Computed values

- Pb3HfTi2O9 (Cm): DFT (LDA) formation energy -2.68 eV per atom
- Mo1 S4 Sn1 (P-6m2): rVV10 density 4.578 g/cm³, mean distance to the nearest neighbour 2.540 Å, lattice constant a 3.436 Å, lattice constant c 12.16 Å, mean distance from the S site to its 3 nearest neighbours 2.540 Å
- B2 N3 Sb1 (P-6m2), in the AlB2N3 lattice: rev-vdW-DF2 mean distance to the nearest neighbour 1.600 Å, mean distance from the Sb site to its 3 nearest neighbours 1.600 Å
- lead-tin yellow type I (Pb2SnO4) (P42/mbc), at 2 GPa: DFT-PBE volume 17.7 Å³ per atom
- ordered Sc0.25In0.25Al0.5N (I-4), +1% isotropic strain within the (001) plane: DFT-PBE lowest optical phonon at the zone centre (negative if imaginary) 187.4 cm⁻¹, mean electronic relative permittivity 6.042, long-wavelength refractive index (mean over directions) 2.458, birefringence (extraordinary less ordinary index) -0.058
- ordered In0.6Ga0.4As0.4Sb0.6 (Cm), -1.5% uniaxial deformation along [100]: SevenNet-l3i5 (machine-learned potential) energy relative to the unstrained cell 1.136 meV/atom, uniaxial stress, positive in tension -0.778 GPa
- indium arsenide: PBE+D3(BJ) volume 28.6 Å³ per atom; vs observed: volume 27.79 Å³/atom (diffraction)
- Mg2Zn3O5 (I-4m2), +1.5% uniaxial strain along [001], other dimensions held: DFT-PBEsol (remark: doubtful: the differences between the cells may be largely numerical noise or rounding) electron effective mass 0.23 electron masses